DFT results

DFT (r2SCAN) predicts that Mg2BaP2 [I4/mmm, no. 139] has a volume of 24.1 Å³ per atom.
Experimentally, InPO4·H2O (P-1) has a volume of 10.28 Å³/atom (diffraction). r2SCAN+rVV10 predicts that InPO4·H2O [P-1] has a volume of 10.1 Å³ per atom.
r2SCAN+rVV10 predicts that KAgCl2 [R-3m] has a volume of 24.8 Å³ per atom.
As measured, GaI3 (P21/c) has a volume of 41.08 Å³/atom (diffraction). HSE06+D3 gives GaI3 [P63/mmc] a volume of 54.1 Å³ per atom.
In experiments on Sb (P63/mmc), the volume is 25.11 Å³/atom (diffraction). DFT (PBE) gives Sb [P63/mmc] a volume of 27.5 Å³ per atom.
DFT (PBE) gives SnNa2O2 [C2/m, no. 12] a volume of 18.4 Å³ per atom.
DFT (r2SCAN) gives MgK6Si8 [R-3, no. 148] a volume of 32.1 Å³ per atom.
DFT (PBE) gives AuNa2P [Cmcm, no. 63] a volume of 22.1 Å³ per atom.
DFT (r2SCAN) predicts that AuCa2H3 [P-3m1, no. 164] has a volume of 15.0 Å³ per atom.
DFT (r2SCAN) gives Re2O9P2F [C2, no. 5] a volume of 12.2 Å³ per atom.
DFT (PBE) predicts that CuSmBaSe3 [Cmcm, no. 63] has a volume of 27.0 Å³ per atom.
DFT (r2SCAN) gives Be7B2Se10 [C2, no. 5] a volume of 17.1 Å³ per atom.